cadmium tin diarsenide [Aem2, #39] was studied in PBEsol, where its energy of formation equals -0.06 eV per atom. Experimentally, CdSnAs2 (I-42d) has a formation enthalpy of -60.7 kJ/mol. L10 iron palladium (magnetic ordering: ferromagnetic) was studied in LDA, where its energy of formation equals 0.01 eV per atom. Co2Fe3 [Fmmm, #69] was studied in PET-OMat-S (machine-learned potential), where its energy of formation equals 0.01 eV per atom. NbLuSe4 [P-6m2, #187] was studied in LDA, where its energy of formation equals -0.93 eV per atom. Zn2MgSeTe2 [P3m1, #156] was studied in PBE, where its energy of formation equals -0.65 eV per atom. Within PBE, MgNb2O6 [P-421m] is found to have an energy of formation of -2.75 eV per atom. As measured, MgNb2O6 (Pbcn) has a formation enthalpy of -2576 kJ/mol (powder, DSC heat of reaction of MgO with Nb2O5). SnPtY2O6 [R-3, #148] was studied in SevenNet-0 (machine-learned potential), where its energy of formation equals -2.13 eV per atom. Hf3SrBa2O9 [P4/mmm, #123] was studied in r2SCAN, where its energy of formation equals -3.64 eV per atom. Within PBEsol, WCrO6 [P4212] is found to have an energy of formation of -1.80 eV per atom. Within PBE, ordered GaP0.25As0.75 [Cm, #8] is found to have an energy of formation of -0.36 eV per atom. Within PBEsol, InTlClBr [P4mm, #99] is found to have an energy of formation of -0.82 eV per atom. Mg3Bi2S2Cl8 [C2/m] was studied in PBE+D3(BJ), where its energy of formation equals -1.28 eV per atom. TiHf2N3 [P-3m1, #164] was studied in WC, where its energy of formation equals -2.16 eV per atom. Within PBEsol, Pd6Si2Ge [P-62c, #190] is found to have an energy of formation of -0.71 eV per atom. Within vdW-DF-cx, HfTi2BaO6 [R32, #155] (remark: doubtful: it includes the strain energy of another functional's geometry) is found to have an energy of formation of -3.17 eV per atom. PbAg2GeO4 [Ama2, #40] was studied in optB88-vdW (remark: doubtful: it includes the strain energy of another functional's geometry), where its energy of formation equals -1.07 eV per atom.